| Formula | Space group | System | Theory | Volume [Å³/atom] | expt. |
|---|---|---|---|---|---|
| Mo₃W₃Si₂ | R32 | superlattice with 1/1 periodicity | hybrid DFT (HSE06) | 15 | - |
| alpha-zirconium monosilicide | Pnma | - | DFT (r2SCAN) | 18 | volume 17.41 Å³/atom (diffraction) |
| δ-Pd₂Al₃ | - | - | PET-OMat-S (machine-learned potential) | 16 | - |
| Nb2Mo2C3 | R-3m | 2 + 2 superlattice | DFT (PBEsol) | 12 | - |
| TiGaRuIr | F-43m | 1 + 1 superlattice | SevenNet-l3i5 (machine-learned potential) | 14 | - |
| CuNiZn₂Ge | P2/m | superlattice with 1/1 periodicity | hybrid DFT (HSE06) | 14 | - |
| Ag₂SnAs₂ | P3̄m1 | - | DFT (r2SCAN) | 22 | - |
| Nb10CuAg | Cmmm | 1 + 1 superlattice | DFT (PBEsol) | 17 | - |